| compound | space group | case | method | remark | result | expt. |
|---|---|---|---|---|---|---|
| PbHg3S4 | P-43m | - | LDA | - | volume 27.0 Å³ per atom | - |
| CSe | Pnma | at 0.5 GPa | SCAN0 | - | onset of strong absorption (10 per μm) 4.901 eV; extinction coefficient at 589 nm 0.000 | - |
| 2H-SnS2 | - | shear strain of +3.6% between the [1-100] and [11-20] directions | HSE06+BSE | - | binding energy of the lowest direct exciton 0.411 eV | - |
| ZnPt4Ta2Mg | R-3m | at the lattice parameters of MgHf2Pt4Zn | r2SCAN | doubtful: a control may not isolate what it is meant to, or may not be quite as described | density of states within about 0.2 eV of the Fermi level 0.546 states/eV per atom | - |
| MoSnSSe3 | Pm | - | r2SCAN | doubtful: it includes the strain energy of another functional's geometry | formation energy -0.42 eV per atom | - |
| LaLiS2 | R-3m | - | HSE06 | - | computed band gap 3.01 eV | - |
| Sn5Ge3O8 | P4mm | biaxially strained by -0.75% in the (001) plane | r2SCAN | doubtful: the gap is so narrow that the bands may be inverted | mean electron effective mass 0.26 electron masses | - |
| LaCoIrAsP | C222 | - | HSE06 | without LO-TO splitting | highest zone-center phonon frequency 411 cm⁻¹ | - |
| MgS | R3m | - | r2SCAN | - | density 2.063 g/cm³; mean distance to the nearest neighbour 2.450 Å; lattice constant a 4.019 Å; lattice constant c 29.20 Å; mean distance from the Mg site to its 4 nearest neighbours 2.452 Å | MgS (cubic, Fm-3m): density = 2.68 g/cm³ (298 K) |
| Li2Si3O7 | Pbcm | - | HSE06 | - | longest distance from O to its first shell of neighbours 1.657 Å | - |
| InWCa2O6 | Fm-3m | external pressure of 4 GPa | PBEsol | - | volume 12.7 Å³ per atom | - |
| Ba2FeF6 | I4/mmm | spins alternating (110) planes | HSE06 | - | net magnetic moment 0.00 μB per atom | - |
| CdPb2S2Se | C2/m | - | SOGGA | doubtful: it includes the strain energy of another functional's geometry | formation energy -0.48 eV per atom | - |
| CrCs3O8 | I-42m | - | HSE06 | - | reflectance at 589 nm 8.404 %; refractive index at 589 nm 1.817; extinction coefficient at 589 nm 0.000; refractive index at 193 nm 2.354; extinction coefficient at 193 nm 0.661 | - |
| scheelite TaGdO4 | - | - | r2SCAN | - | net magnetic moment 1.17 μB per atom | TaGdO4 (C2/c): saturation moment per atom = 1.147 μB (powder, saturating magnetisation at 2 K and 9 T) |
| SrRb2F2I2 | I4/mmm | - | r2SCAN | - | formation energy -2.73 eV per atom | - |
| SnSi4 | Imm2 | - | r2SCAN | - | bulk modulus 82 GPa | - |
| In6MoO12 | R-3 | - | PBEsol | - | elastic constant C33 273.2 GPa; elastic constant C44 73.86 GPa; Poisson's ratio (Hill average) 0.329; longitudinal speed of sound in a polycrystal 5.947 km/s; transverse speed of sound in a polycrystal 3.000 km/s; elastic Debye temperature 433.9 K | - |
| CaSr5O6 | C2/m | - | MACE-MPA-0 (machine-learned potential) | - | formation energy -2.88 eV per atom | - |
| FeRhSr2Ge2 | P-4m2 | at the lattice parameters of Sr2RhFeSi2 | PBEsol | - | density of states within about 0.2 eV of the Fermi level 0.810 states/eV per atom; spin polarisation near the Fermi level -36.70 %; largest spin moment on one atom 1.054 μB | - |
| C10H7F2N3O | P-1 | external pressure of 1 GPa | PBEsol+D3 | - | computed band gap 3.10 eV | - |
| HgLi2SiSSe3 | Cm | - | PBEsol | without LO-TO splitting | highest zone-center phonon frequency 491 cm⁻¹ | - |
| Ti2Sb | P63/mmc | - | WC | - | computed band gap 0.00 eV | - |
| NOCl | Pnma | at 4 GPa | r2SCAN+D3(BJ) | - | volume 15.0 Å³ per atom | - |
| CoZr2Si2 | C2/m | uniaxial [001] strain of -0.75% | SevenNet-0 (machine-learned potential) | - | volume 16.1 Å³ per atom | - |
| Cr2HfN | Amm2 | - | HSE06 | doubtful | net magnetic moment 0.22 μB per atom | - |
| Kr | P63/mmc | - | MS2 | doubtful | hole mass (harmonic mean over directions) 3.243 m_e | - |
| La5SbBi4 | I4/m | uniaxial [001] strain of +2% | r2SCAN | - | lattice constant a 10.47 Å; lattice constant c 6.771 Å; density 7.390 g/cm³; mean distance to the nearest neighbour 3.297 Å; shortest distance from La to its first shell of neighbours 3.284 Å; longest distance from La to its first shell of neighbours 3.385 Å | - |
| Ru7Ti2 | Fmmm | - | r2SCAN | - | lattice constant a 4.649 Å; lattice constant b 9.037 Å; lattice constant c 12.47 Å; density 10.19 g/cm³; mean distance to the nearest neighbour 2.503 Å; shortest distance from Ti to its first shell of neighbours 2.726 Å | - |
| C2H8NO2P | P21/c | - | HISS | - | computed band gap 7.54 eV | - |
| Sn4Ga3AlO14 | P1 | - | PBEsol | - | density 5.243 g/cm³; mean distance to the nearest neighbour 1.888 Å; lattice constant a 5.399 Å; lattice constant b 5.449 Å; lattice constant c 10.56 Å; mean distance from the Sn site to its 4 nearest neighbours 1.999 Å | - |
| V3Pd2Pt | P4/mmm | - | PBEsol | - | formation energy -0.34 eV per atom | - |